| Formula | Symmetry | Case | Functional | Remark | Result | experimental value |
|---|---|---|---|---|---|---|
| AuCdSb | #216 | - | DFT (PBE) | - | density of states within about 0.2 eV of the Fermi level 0.304 states/eV per atom; mean Fermi velocity 8.905 10⁵ m/s | - |
| KLaHfTiO<sub>6</sub> | #25 | +1.2% (100) biaxial strain | DFT (PBEsol) | doubtful | hole mass (harmonic mean over directions) 1.721 m_e | - |
| SnGe<sub>2</sub>Si<sub>3</sub>N<sub>8</sub> | #5 | -2% (001) biaxial strain | DFT (PBEsol) | - | longest distance from Sn to its first shell of neighbours 1.982 Å; strain normal to the (001) plane 1.251 % | - |
| Ga<sub>2</sub>AlP<sub>3</sub> | #156 | +1% (11-20) biaxial strain | GFN1-xTB (tight binding) | - | volume 22.4 Å³/atom | - |
| Sc<sub>2</sub>GaY<sub>3</sub>N<sub>6</sub> | #8 | - | DFT (PBEsol) | - | mean distance from the Y site to its 6 nearest neighbours 2.389 Å | - |
| NbFeCaSrO6 | F-43m, #216 | - | LAK | not the ground state | largest spin moment on one atom 4.177 μB | - |
| W2PtGa5 | P4/mmm | - | PET-OMat-S (machine-learned potential) | - | lowest optical phonon at the zone centre (negative if imaginary) -69.19 cm⁻¹ | - |
| alpha′-CoFe | - | - | DFT-LDA | - | volume 10.5 Å³/atom | volume 11.66 Å³/atom (diffraction) |
| Mn<sub>2</sub>Ir<sub>3</sub>Au<sub>3</sub> | #115 | - | DFT (PBEsol) | - | density of states within about 0.2 eV of the Fermi level 0.855 states/eV per atom; spin polarisation near the Fermi level 41.83 %; largest spin moment on one atom 3.774 μB | - |
| IrCo<sub>2</sub>NiCu<sub>4</sub> | #123 | - | DFT (PBEsol) | - | density 11.36 g/cm³; mean distance to the nearest neighbour 2.438 Å; lattice constant a 2.863 Å; lattice constant c 11.11 Å; mean distance from the Cu site to its 14 nearest neighbours 2.618 Å | - |
| In<sub>4</sub>Se<sub>3</sub>S | #156 | - | PBE+D3(BJ) | - | formation energy -0.50 eV/atom | - |
| Au<sub>3</sub>Ag<sub>3</sub>Sn<sub>2</sub> | #38 | -2.4% (001) biaxial strain | DFT (PBE) | - | volume 19.3 Å³/atom | - |
| WReSSe<sub>3</sub> | #156 | - | PBE+D3(BJ) | - | density 9.394 g/cm³; mean distance to the nearest neighbour 2.491 Å; lattice constant a 3.208 Å; lattice constant c 12.67 Å; mean distance from the Re site to its 6 nearest neighbours 2.531 Å | - |
| AlB<sub>7</sub>N<sub>8</sub> | #35 | uniaxial strain ε = -1.5% along [100] | HSE06@PBE | - | theoretical band gap 5.37 eV | - |
| GeBiSb3Te7 | P3m1 | -3.6% biaxial strain in the (0001) plane | rev-vdW-DF2 | - | energy relative to the unstrained cell 18.96 meV/atom; mean in-plane stress, positive in tension -2.741 GPa | - |
| Hf<sub>3</sub>Ti<sub>2</sub>NbN<sub>6</sub> | #38 | uniaxial strain ε = +1.5% along [100] | DFT (PBEsol) | - | volume 10.8 Å³/atom | - |